DFT results

formula & symmetry & case & theory & remark & mean electron mass [electron masses] & measured \\
\hline
Cd₄SSeTe₂ & Pm, monoclinic & - & PW91 & doubtful: the gap is so narrow that the bands may be inverted & 0.05 & - \\
AlB₃As₄ & P4̄3m, cubic & -4.5% biaxial strain in the (001) plane, other dimensions held & rSCAN & - & 0.30 & - \\
MgSnSiO₅ & Amm2, orthorhombic & - & r2SCAN+SOC & - & 0.38 & - \\
anatase-type ZrO₂ & I4₁/amd, tetragonal & - & DFT-PBE & - & 0.62 & - \\
NaAlTe2 & I4/mcm & +3% uniaxial strain along [100] & DFT-PBEsol & - & 0.28 & - \\
ordered Zr₀.₂₅Ti₀.₇₅O₂ & Cm, monoclinic & at 20 GPa & DFT (r2SCAN) & doubtful & 2.11 & - \\
MgO & - & - & AM05 & - & 0.33 & - \\
BaSrTi₂O₆ & P4/mmm, tetragonal & - & DFT-PBEsol & - & 0.55 & - \\
Cu₂ZnHfS₄ & I4̄, tetragonal & +2% uniaxial strain along [110] & DFT-PBEsol & - & 0.59 & - \\
Ga₂Al₂P₃As & Pm, monoclinic & +3.6% biaxial strain in the (100) plane, other dimensions held & DFT-PBEsol & - & 0.09 & - \\
CdGa₂S₄ & Fd3̄m, cubic & -1.2% uniaxial strain along [001] & DFT (r2SCAN) & - & 0.46 & unstrained CdGa2S4 (I-4): electron mass = 0.19 m_e (single crystal, in the basal plane, 10 K, analysis of measured exciton spectra) \\
high quartz (SiO₂) & - & - & DFT-PBEsol & - & 0.52 & SiO2 (amorphous): electron mass = 0.5 m_e (film, tunnelling effective mass, thermally grown thin oxide, Fowler-Nordheim tunnelling) \\
ZnGa₂GeO₆ & I4/m, tetragonal & - & r2SCAN+rVV10 & - & 0.40 & - \\
Ge₈S₃Se₄Te & Pm, monoclinic & +1.5% shear strain between [001] and [010] & DFT (LDA) & - & 0.23 & - \\
ordered Sr₀.₅Ca₀.₅F₂ & R3̄m, rhombohedral & - & DFT-PBE & - & 0.54 & - \\
ordered WSe₁.₇₅Te₀.₂₅ & Cm, monoclinic & +1.6% uniaxial strain along [010] & PBE+D3(BJ) & doubtful & 0.49 & - \\